Formula & Symmetry & Case & Functional & Result & measured \\
\hline
MnTe & P63/mmc & at 3 GPa & PW91 & average Fermi velocity 3.044 10⁵ m/s; largest local magnetic moment (spin contribution) 3.525 Bohr magnetons & MnTe (NiAs type, P63/mmc) at ambient pressure: ordered moment = 5 μB (for Mn) \\
MgCd2ZnTe4 & I-4, no. 82 & - & HSE06@PBE & theoretical minimum vertical band gap 1.814 eV & - \\
Au3Mg & Pm-3m, no. 221 & - & WC & density of states N(E) averaged over approximately EF ± 0.2 eV 0.319 states/eV per atom; average Fermi velocity 10.48 10⁵ m/s & - \\
InGa2AlO6 & R3, no. 146 & uniaxial [1-100] strain of -1.5% & HSE06@PBE & theoretical minimum vertical band gap 4.826 eV & - \\
MgZn4O5 & I-4m2 & - & r2SCAN meta-GGA & cell volume per atom 11.8 A^3/atom & - \\
PdNi3Ge4 & Pm, no. 6 & - & MACE-MPA-0 (machine-learned potential) & cell volume per atom 14.4 A^3/atom & - \\
TaW2Ge3Si3 & Cm, no. 8 & - & PET-OMAD-S (machine-learned potential) & formation enthalpy -0.27 eV atom⁻¹ & - \\
Cs3CoGe2O7 & C2/c & - & PBE+U & largest local magnetic moment (spin contribution) 3.020 Bohr magnetons & - \\
Ge3N4 & I-43d & - & rev-vdW-DF2 & total energy with respect to the P63/m structure 41.76 meV/atom & - \\
cubic BaTiO3 & Pm-3m & +1% uniaxial strain along [110] & rigid-ion Morse (force field) & cell volume per atom 12.9 A^3/atom & unstrained BaTiO3 (Pm-3m): volume = 12.86 Å³/atom (diffraction) \\
InGa2As3 & P3m1 & - & r2SCAN meta-GGA & Debye temperature from elastic wave velocities 302.7 K & - \\
rock-salt LiCl & Fm-3m, no. 225 & +4.5% biaxial (110) strain at constant perpendicular cell length & r2SCAN meta-GGA & ΔE vs. the undeformed cell 16.29 meV/atom; average in-plane normal stress (+ tensile, − compressive) 3.130 GPa & - \\